With rVV10, we obtain for C10H10CuN2S8 (P-1) a volume of 12.9 Å³ per atom.

With rVV10, we obtain for selenium (R-3m) (under 4 GPa pressure) a volume of 24.3 Å³ per atom. Measurements on Se (P21/c) at ambient pressure find a volume of 30.28 Å³/atom (diffraction).

Calculations on S4 Se6 V5 (P3m1) (under uniaxial strain of -2.4% in the [1-100] direction) with rev-vdW-DF2 yield a density of states within about 0.4 eV of the Fermi level of 0.653 states/eV per atom, an energy relative to the unstrained cell of 4.945 meV/atom and a uniaxial stress, positive in tension of -3.596 GPa.

With HSE06 hybrid DFT, we obtain for Co1 Nb1 V4 (F-43m) a density of states within about 0.2 eV of the Fermi level of 0.549 states/eV per atom, a spin polarisation near the Fermi level of 26.01 % and a largest spin moment on one atom of 2.257 μB.

With DD-r²SCANH, we obtain for As1 Bi1 Ca2 O1 Sr2 (I4mm) a theoretical smallest direct gap of 1.793 eV.

With HSE06 hybrid DFT, we obtain for Al1 O3 Ti1 (Pnma) (under uniaxial strain of +3% in the [010] direction) a largest spin moment on one atom of 0.912 μB.

Calculations on Ta2O5 (C2/m) (-2.4% uniaxial strain along [100]) with r2SCAN meta-GGA yield a longest distance from Ta to its first shell of neighbours of 2.098 Å and a mean transverse strain of -0.098 %.

Calculations on K2BaPb2Te4 (C2/m) with PET-OMat-S (machine-learned potential) yield a shear modulus (Hill average) of 6.81 GPa, a Young's modulus (Hill average) of 17.48 GPa, a Poisson's ratio (Hill average) of 0.283, a longitudinal speed of sound in a polycrystal of 2.111 km/s, a transverse speed of sound in a polycrystal of 1.161 km/s and an elastic Debye temperature of 111.2 K.

With MACE-MPA-0 (machine-learned potential), we obtain for Au2 K1 P1 (I-42d) (-1.5% biaxial strain parallel to (001)) (remark: doubtful) a volume of 31.0 Å³ per atom.

With HSE06 hybrid DFT, we obtain for Ga1 In1 Ni1 O6 Sc1 (R3) a theoretical band gap of 0.00 eV.

With rSCAN, we obtain for Ge4Se3Te (Pm) (-0.8% uniaxial strain along [010]) a mean electron mass of 0.28 electron masses.

Calculations on Al4 As4 In1 Sb1 (R3m) (-1% biaxial strain parallel to (0001)) with GGA-PBEsol yield a volume of 24.8 Å³ per atom.

Calculations on Hf1 Mo1 O6 Sr2 (Fm-3m) with DFT-LDA yield an energy of formation of -3.37 eV per atom.

Calculations on carbon diselenide (P42/mnm) with HSE06+D3 yield a density of 2.638 g/cm³, a mean distance to the nearest neighbour of 1.686 Å, a lattice constant a of 5.794 Å, a lattice constant c of 6.375 Å and a mean distance from the Se site to its first shell of neighbours of 1.686 Å.

With GGA-PBEsol, we obtain for Fe4 Ni1 Ti5 (P4/mmm) a density of states within about 0.2 eV of the Fermi level of 0.727 states/eV per atom, a shear modulus (Hill average) of 77.41 GPa, a Young's modulus (Hill average) of 205.9 GPa, an elastic constant C11 of 353.6 GPa, an elastic constant C12 of 103.9 GPa and an elastic constant C13 of 157.5 GPa.

Calculations on Ni1 Pt1 Si4 Zr2 (Pm) (+1.5% biaxial strain parallel to (100)) with r2SCAN meta-GGA yield a density of states within about 0.2 eV of the Fermi level of 0.493 states/eV per atom, an energy relative to the unstrained cell of 4.545 meV/atom and a mean in-plane stress, positive in tension of 3.124 GPa.

With M11-L, we obtain for H1 Rb1 Se1 Zn1 (R-3m) a theoretical band gap of 2.42 eV.

With WC, we obtain for B6 Ta2 W1 (R-3m) (under uniaxial strain of -1% in the [11-20] direction) a density of states within about 0.2 eV of the Fermi level of 0.356 states/eV per atom.

With PET-OMat-S (machine-learned potential), we obtain for B4 Co3 Fe4 Pd1 (Amm2) an energy of formation of -0.21 eV per atom.

With HSE06 hybrid DFT, we obtain for Ba1 Ge1 Pd3 (Imma) a theoretical band gap of 0.00 eV.

Calculations on Ag3 Fr1 Na2 Sb2 (R-3m) with r2SCAN meta-GGA (remark: doubtful: it relaxed to a cell whose proportions differ from the given one's by over 8%) yield a volume of 31.9 Å³ per atom.

With rev-vdW-DF2, we obtain for Se8 Sn3 W1 (P2/m) an energy of formation of -0.30 eV per atom.

With r2SCAN meta-GGA, we obtain for Ir3Mg4 (R-3m) (remark: doubtful: it relaxed to a cell whose proportions differ from the given one's by over 8%) a volume of 16.9 Å³ per atom.

With GGA-PBEsol, we obtain for Fe6 Si1 Zn1 (R-3m) a volume of 11.0 Å³ per atom.

With PET-MAD-S 1.6 (machine-learned potential), we obtain for V4GaSi (P4/mmm) an elastic constant C44 of 94.50 GPa and a Poisson's ratio (Hill average) of 0.310.

With r²SCAN+D3(BJ), we obtain for F6 N1 O2 Pt1 (Cmmm) (under uniaxial strain of -0.8% in the [010] direction) a longest distance from F to its first shell of neighbours of 1.911 Å and a mean transverse strain of 0.294 %.

Calculations on Al3 Ga2 N5 (Imm2) ([001], [100] shear strain component = +4.5%) with HSE06 hybrid DFT yield a theoretical smallest direct gap of 4.309 eV, an energy relative to the unstrained cell of 12.30 meV/atom and a shear stress of 8.132 GPa. In the lab, Al0.6Ga0.4N (alloy, wurtzite, P63mc) shows a band gap of 4.72 eV (film, 295 K, optical transmission).

With r2SCAN meta-GGA, we obtain for FeMo (Pm-3m) (remark: without LO-TO splitting) a top optical phonon of 200 cm⁻¹.

With GGA-PBEsol, we obtain for Ac1 Fe1 H6 Na1 (P3m1) a lattice constant a of 4.884 Å, a lattice constant c of 4.411 Å, a density of 5.684 g/cm³ and a mean distance to the nearest neighbour of 1.782 Å.

With rVV10, we obtain for Ni2CoCuIn8 (P422) (on the lattice of Ni2AgCuIn8) a density of states within about 0.4 eV of the Fermi level of 0.615 states/eV per atom.

With r²SCAN+rVV10, we obtain for AGS (R-3m) ([11-20], [1-100] shear strain component = +0.75%) (remark: doubtful) a hole mass (harmonic mean over directions) of 0.566 m_e.

Calculations on Cd5 Sc4 Ti1 (P4/mmm) with PBEsol+SOC yield a density of states within about 0.2 eV of the Fermi level of 1.045 states/eV per atom, a largest spin moment on one atom of 0.682 μB and a largest orbital moment on one atom, in size of 0.008 μB.